{"formula": "Si8Ge3C3Sn2", "sg": "Pm", "xc": "PBEsol", "volume [Å³/atom]": 17.8}
{"formula": "TiCoAl", "sg": "Cmcm", "xc": "SevenNet-0 (machine-learned potential)", "volume [Å³/atom]": 13.6}
{"formula": "monoclinic BiLa4As2Te", "sg": "P2/m", "xc": "PBEsol", "volume [Å³/atom]": 31.1}
{"formula": "orthorhombic In3ZnSr", "sg": "Fmm2", "xc": "vdW-DF3-opt1", "volume [Å³/atom]": 25.4}
{"formula": "tetragonal Fe2CsP2", "sg": "I4/mmm", "xc": "PET-OMat-S (machine-learned potential)", "volume [Å³/atom]": 20.7}
{"formula": "tetragonal AuCuCs2I6", "sg": "I4/mmm", "xc": "PET-OMat-S+D3(BJ) (machine-learned potential)", "volume [Å³/atom]": 39.2}
{"formula": "NiAs-type CuSn", "xc": "r2SCAN", "volume [Å³/atom]": 18.6, "experimental value": "volume = 19.33 Å³/atom (diffraction)"}
{"formula": "AgPdZnSi2", "sg": "C2", "xc": "r2SCAN", "volume [Å³/atom]": 16.8}